Computed values

[optB88-vdW] Ga8Se5S3 (space group Cm), -3.6% biaxial strain in the (100) plane: theoretical energy band gap = 1.80 eV
[SevenNet-l3i5 (machine-learned potential)] PtRu3SiGe3 (space group Pm): G_Hill = 51.19 GPa, Hill-averaged Young's modulus = 139.9 GPa
[PET-MAD-S 1.6 (machine-learned potential)] In2AlP2As (space group P3m1): min. optical phonon freq. at Γ (imag. as negative) = 47.72 1/cm
[PBE0@PBE] Ga4AlAs5 (space group Cm), -2% uniaxial deformation along [010]: theoretical minimum direct energy gap = 1.780 eV; vs lab value: Al0.2Ga0.8As (alloy, F-43m): band gap = 1.76 eV (film, low temperature, -400 mV bias, photocurrent onset)
[GGA-PBEsol] defect chalcopyrite cadmium gallium telluride (space group I-4), +2% isotropic strain within the (100) plane: unit-cell parameter c = 12.03 Å, calculated density = 5.654 g/cm^3, mean NN distance = 2.668 Å, shortest Cd–X distance (X in the first shell) = 2.821 Å, maximum distance from Cd to its first-shell neighbors = 2.822 Å, strain along the (100) plane normal = -2.023 %; vs lab value: unstrained CdGa2Te4 (defect chalcopyrite, I-4): density = 5.77 g/cm³; unstrained CdGa2Te4 (thiogallate, I-4): a = 6.093, c = 11.81 Å
[r²SCAN] ThSe2 (thorium diselenide) (space group Pnma): min. optical phonon freq. at Γ (imag. as negative) = 37.77 1/cm
[MACE-MPA-0 (machine-learned potential)] HfWN (space group Cmmm): E_form = -0.74 eV per atom
[r²SCAN] NaSbF4 (sodium tetrafluoroantimonate) (space group R-3m) (remark: doubtful): CBM effective mass = 1.46 m_e
[PBE+U] Ba4CrMo2O12 (space group R-3m): net magnetization = 0.10 μ_B/atom
[PET-MAD-S 1.6 (machine-learned potential)] RbI3 (space group I4/mmm): elastic stiffness coefficient c44 = 1.91 GPa, polycrystalline Poisson's ratio ν (Hill average) = 0.345, longitudinal wave speed cL in a polycrystal = 1.999 km s⁻¹, transverse sound velocity vt of the polycrystalline aggregate = 0.973 km s⁻¹, Debye temperature from elastic constants = 92.68 K
[GGA-PBE] Ni2PtPd (space group C2/m): net magnetization = 0.51 μ_B/atom
[PET-OMAD-S (machine-learned potential)] MgCdSSe (space group Pmm2), -3% isotropic strain within the (001) plane: energy relative to the unstrained structure = 6.572 meV per atom, average in-plane normal stress (+ tensile, − compressive) = -1.443 GPa
[MACE-MPA-0 (machine-learned potential)] ZrVSiGe (space group Pmm2) (remark: doubtful: it relaxed to a cell whose proportions differ from the given one's by over 8%): atomic volume = 16.8 Å³/atom
[r2SCAN+D4] SbBr3 (antimony tribromide) (space group C2/m), -1.6% uniaxial deformation along [100]: energy relative to the unstrained structure = 0.668 meV per atom, uniaxial stress σ (positive in tension) = -0.335 GPa
[GGA-PBE] Ba2Ni2Cd (space group C2/c): net magnetization = 0.00 μ_B/atom
[PET-OMat-S (machine-learned potential)] TaCr3Si4 (space group R3), +3% uniaxial deformation along [0001]: atomic volume = 13.4 Å³/atom
[HSE06@PBE] SnGe2Si3N8 (space group Pm), under 10 GPa: theoretical minimum direct energy gap = 4.197 eV
[HSE06@PBE] Zn2SSe (space group P3m1), ε_biax = +3% in the (0001) plane, all other strains zero: theoretical energy band gap = 2.20 eV
[SCAN] SnGe (space group P63/mmc) (remark: doubtful): DOS within ~0.2 eV of EF = 0.450 states/eV per atom
[PBE0@PBE] SiGe (space group Pmm2), +1.6% isotropic strain within the (001) plane: theoretical energy band gap = 1.39 eV; vs lab value: Si0.5Ge0.5 (alloy, amorphous): optical gap = 1.45 eV (film, hydrogenated a-Si,Ge:H, about 50 at.% Ge, glow discharge, Tauc plot)
[GGA-PBEsol] InBi (space group P4/nmm) (remark: doubtful): Fermi velocity averaged over the Fermi surface = 6.643 10⁵ m/s
[GGA-PBE] Ga4SbAs3 (space group P-43m), cell parameters taken from In4SbAs3: K0 = 16 GPa
[rigid-ion Morse (force field)] anatase-type ZrO2 (space group I41/amd): Debye temperature from elastic constants = 524.1 K
[MACE-MPA-0 (machine-learned potential)] SrMnBi2 (space group I-4m2), +2.25% uniaxial deformation along [110]: atomic volume = 30.7 Å³/atom; vs lab value: unstrained SrMnBi2 (I4/mmm): volume = 30.32 Å³/atom (diffraction)